First-principles data

tetragonal Ir3MgZr2 (P4/mmm, No. 123) by PET-OMAD-S (machine-learned potential) (remark: without LO-TO splitting) => highest phonon wavenumber at q = 0 (without LO–TO splitting) 342 1/cm
tetragonal GeSiTa2Ti2 (P4mm, No. 99), in the Ta2V2GeSi lattice by LAK => density of states within about 0.2 eV of the Fermi energy 0.537 states/eV per atom
rhombohedral Al2B2P3Sb (R3m, No. 160) by DFT (LDA) => density of states within about 0.2 eV of the Fermi energy 0.253 states/eV per atom
tetragonal Al2NP (P-4m2, No. 115) by DFT (LDA) => VRH shear modulus G 60.93 GPa, Hill Young's modulus EH 158.0 GPa, c11 203.3 GPa, c12 83.19 GPa, c13 106.8 GPa, c33 166.5 GPa
tetragonal CaCu2Zn2 (I4/mmm, No. 139) by PET-MAD-S 1.6 (machine-learned potential) => formation energy from the elements -0.19 eV per atom
rhombohedral AlAs2In3Sb2 (R3m, No. 160), (0001) plane strained biaxially by -2.4% by DFT (r2SCAN) (remark: without LO-TO splitting) => highest phonon wavenumber at q = 0 (without LO–TO splitting) 351 1/cm
Ta3Rh5 (Amm2), on the lattice of Mo3Rh5 by HSE12 (remark: doubtful: the average over energy may be far from the value at the Fermi level itself, and can even change the other way) => density of states within about 0.2 eV of the Fermi energy 0.413 states/eV per atom
Tl4PI (R-3m), on the lattice of Cs4PI by hybrid DFT (HSE06) => calculated Eg (direct) 0.367 eV
trigonal AsIn2N (P3m1, No. 156), (10-10) plane strained biaxially by +1.5% by hybrid DFT (HSE06) => calculated electronic band gap 0.00 eV
monoclinic BrSeV (P21/m, No. 11), at 2 GPa by MN15-L => calculated electronic band gap 0.38 eV
rhombohedral Nb4Ti (R-3m, No. 166) by hybrid DFT (HSE06) => frequency of the lowest Γ-point optical mode (negative values denote imaginary frequencies) 105.2 1/cm
tetragonal F4LaRb (P4/mmm, No. 123) by DFT (r2SCAN) => calculated electronic band gap 7.12 eV
monoclinic Mg2Se3SiTe (Cm, No. 8) by DFT (PBEsol) => ⟨ε∞⟩ 5.636, zero-frequency electronic refractive index (directional average) 2.374
tetragonal tungstic oxide (P-421m, No. 113) by WC => cell volume per atom 14.0 Å³ per atom [experiment: WO3 (P21/c): volume 13.24 Å³/atom (diffraction)]
monoclinic Pt5Rh (C2/m, No. 12) by optPBE-vdW => formation energy from the elements 0.00 eV per atom
orthorhombic Ca4Ge3SiZn4 (Imm2, No. 44) by DFT (PBEsol) => density of states within about 0.4 eV of the Fermi energy 0.252 states/eV per atom, VRH shear modulus G 43.73 GPa, Hill Young's modulus EH 104.1 GPa, maximum zone-centre vibrational frequency of the computational cell 320.8 1/cm, mixing energy relative to CaZnSi and CaZnGe in the P63/mmc structure 0.321 meV/atom, isotropic Poisson ratio (VRH) 0.191
trigonal CsF6RbTe (P3, No. 143) by DFT (r2SCAN) (remark: without LO-TO splitting) => highest phonon wavenumber at q = 0 (without LO–TO splitting) 523 1/cm
monoclinic AlInO3 (P21/m, No. 11) by DFT (LDA) => VRH shear modulus G 65.72 GPa, Hill Young's modulus EH 172.1 GPa, isotropic Poisson ratio (VRH) 0.309, speed of sound (longitudinal, polycrystalline) 6.784 km/s, vt (polycrystal) 3.563 km/s
tetragonal CaGeNiSn2 (I4mm, No. 107) by MACE-MPA-0 (machine-learned potential) => c44 16.10 GPa, isotropic Poisson ratio (VRH) 0.358, speed of sound (longitudinal, polycrystalline) 3.730 km/s, vt (polycrystal) 1.754 km/s, Debye characteristic temperature from elastic data 208.1 K
o-hafnium dioxide (Pca21, No. 29), uniaxially strained by -2% along [010] by DFT (r2SCAN) => strain-induced change in total energy 4.883 meV/atom, σ_uniaxial (tensile > 0) -6.791 GPa
triclinic In2SSe5 (P1, No. 1), uniaxially strained by +2% along [001] by DFT (LDA) (remark: without LO-TO splitting) => highest phonon wavenumber at q = 0 (without LO–TO splitting) 293 1/cm
orthorhombic Au2MgS4Si (Pmn21, No. 31) by DD-PBE0+SOC => calculated Eg (direct) 2.851 eV
Co4Al2InGe (Pmmm) by PET-OMat-S (machine-learned potential) => incompressibility 155 GPa
orthorhombic Cu2HfRb2S4 (C222, No. 21), +3% [001] uniaxial strain, lateral dimensions fixed by PET-MAD-S 1.6 (machine-learned potential) => strain-induced change in total energy 4.913 meV/atom, σ_uniaxial (tensile > 0) 2.100 GPa